PET-OMat-S (machine-learned potential) gives L12 Fe$_{3}$Ga in No. 221 (-2.4% [001] uniaxial strain, lateral dimensions fixed) (remark: without LO-TO splitting) a highest zone-center phonon frequency of 294 cm⁻¹.

PBEsol predicts that WMoNi$_{2}$ in No. 25 ((100) biaxial strain, ε = +0.8%) has a volume of 13 Å³ per atom.

HSE06 gives LaBiAl$_{2}$O$_{6}$ in No. 121 (keeping the LaYAl$_{2}$O$_{6}$ lattice) a theoretical band gap of 3.8 eV.

BLYP predicts that SrCuOS in No. 47 has a mean Fermi velocity of 5.336 10⁵ m/s.

r2SCAN predicts that ScYAl$_{2}$O$_{6}$ in No. 121 has a volume of 10 Å³ per atom.

PBEsol predicts that PtRuGeSi in No. 6 (keeping the PtNiGeSi lattice) has a theoretical band gap of 0.0 eV.

PBE predicts that Hf$_{2}$ZrTiO$_{8}$ in No. 82 has a hole mass (harmonic mean over directions) of 1.625 m_e.

MACE-MPA-0 (machine-learned potential) predicts that monoclinic scandium sesquioxide (uniaxial strain ∥ [001]: +1.5%) has a volume of 11 Å³ per atom. Measurements on unstrained Sc2O3 (Ia-3) find a volume of 11.96 Å³/atom (diffraction).

PET-OMat-S (machine-learned potential) predicts that K3Fe2Cl7 in I4/mmm has an elastic constant C44 of 9.27 GPa, a Poisson's ratio (Hill average) of 0.294, a longitudinal speed of sound in a polycrystal of 3.752 km/s, a transverse speed of sound in a polycrystal of 2.027 km/s and an elastic Debye temperature of 227.3 K.

PET-MAD-S 1.6 (machine-learned potential) gives BaFe$_{2}$S$_{3}$ in No. 63 (uniaxial strain ∥ [100]: -1.5%) an energy relative to the unstrained cell of 0.947 meV/atom and a uniaxial stress, positive in tension of -1.022 GPa.

HSE06 predicts that a 2D form of zirconium disulphide (+4% uniaxial strain along the shortest lattice vector) has an electron affinity of 4.9 eV.

GLLB-SC gives zirconium orthogermanate in No. 88 a mean electron effective mass of 0.86 electron masses.

LDA predicts that Pb3HfTi2O9 in Cmmm has a longest distance from Hf to its first shell of neighbours of 2.052 Å.

PBE+D3(BJ) predicts that Y$_{4}$S$_{3}$Te$_{3}$ in No. 160 has a formation energy of -1.7 eV per atom.

PBE gives TiTaO$_{4}$ in No. 30 (remark: doubtful: it includes the strain energy of another functional's geometry) a formation energy of -3.0 eV per atom.

LDA predicts that a 2D form of BiInSeTe$_{2}$ has a theoretical smallest direct gap of 0.400 eV.

PET-OMat-S (machine-learned potential) predicts that half-Heusler YbNiSb has a formation energy of -0.9 eV per atom.

r²SCAN+D3(BJ) gives Sn$_{5}$CdO$_{6}$ in No. 25 a theoretical band gap of 0.0 eV.

PBEsol gives ErNi4Ag in F-43m (biaxially strained by -1.5% in the (001) plane) a largest spin moment on one atom of 2.652 μB and a mean in-plane stress, positive in tension of -3.748 GPa.

r²SCANh predicts that chalcopyrite ZnSnAs2 in I-42d (at 1.5 GPa) has a theoretical smallest direct gap of 0.718 eV. In experiments on ZnSnAs2 (I-42d) at ambient pressure, the band gap is 0.7 eV (polycrystal, thermal gap from Arrhenius slope of high-temperature conductivity).

rigid-ion Morse (force field) predicts that Ba$_{2}$ZrTiO$_{6}$ in No. 123 ((100) biaxial strain, ε = -1.6%) has a volume of 13 Å³ per atom.

PBE predicts that TiMoN in No. 109 (+1.6% (001) biaxial strain, out-of-plane dimension fixed) has a theoretical band gap of 0.0 eV.

HSE06@PBE gives Ga$_{3}$AlN$_{4}$ in No. 215 (uniaxial strain ∥ [111]: +1%) a theoretical smallest direct gap of 3.317 eV. Experimentally, Ga3AlN4 (alloy, P63mc) has a band gap of 3.95 eV (film, 106 nm, 300 K, spectroscopic ellipsometry).

MACE-MPA-0 (machine-learned potential) gives GeZrO3 in Amm2 a volume of 15 Å³ per atom.